DFT results

At the DFT-LDA level, trigonal HfMoS3Te (P3m1) shows an atomic volume of 19.8 Å³ per atom.

At the Stillinger-Weber (force field) level, HgZnSe2 (P-4m2) shows an atomic volume of 25.3 Å³ per atom.

According to HSE06 hybrid DFT, tetragonal CaGeP2 (I-42d) has an atomic volume of 23.1 Å³ per atom.

According to r²SCAN+rVV10, tetragonal NiAu2Zn3 (P4/mmm) has an atomic volume of 14.1 Å³ per atom.

At the r²SCAN-L level, orthorhombic La2Si3 (Imm2) shows an atomic volume of 24.9 Å³ per atom.

According to GGA-PBEsol, trigonal GaAlNP (P3m1) has an atomic volume of 15.1 Å³ per atom.

According to r²SCAN+rVV10, orthorhombic CuSi (Immm) (at 5 GPa) has an atomic volume of 13.2 Å³ per atom.

According to r²SCAN+D3(BJ), trigonal WMo3SSe7 (P3m1) (at 6 GPa) has an atomic volume of 18.4 Å³ per atom.

At the HSE06+D3(BJ) level, trigonal HfTiSe2Te2 (P-3m1) (+1% uniaxial strain along [11-20]) shows an atomic volume of 23.9 Å³ per atom.

At the PET-MAD-S 1.6 (machine-learned potential) level, monoclinic Mg3Te2S (Cc) (+1.5% biaxial strain in the (001) plane) shows an atomic volume of 30.1 Å³ per atom.

According to PET-MAD-S 1.6 (machine-learned potential), MgZrF6 (R-3) has an atomic volume of 14.7 Å³ per atom.

According to GGA-PBEsol, monoclinic Ac2YTl3Te6 (C2/m) has an atomic volume of 36.6 Å³ per atom.

According to PET-OMat-S (machine-learned potential), tetragonal LaPtAu2 (I4/mmm) has an atomic volume of 21.1 Å³ per atom.

At the MACE-MPA-0 (machine-learned potential) level, rhombohedral LaCoO3 shows an atomic volume of 12.0 Å³ per atom. When LaCoO3 (Pm-3m) is measured, the volume is 11.15 Å³/atom (diffraction).

At the r2SCAN meta-GGA level, IrRhHgGa (F-43m) shows an atomic volume of 15.4 Å³ per atom.

According to GGA-PBEsol, CaIrGaAl (R3m) has an atomic volume of 20.5 Å³ per atom.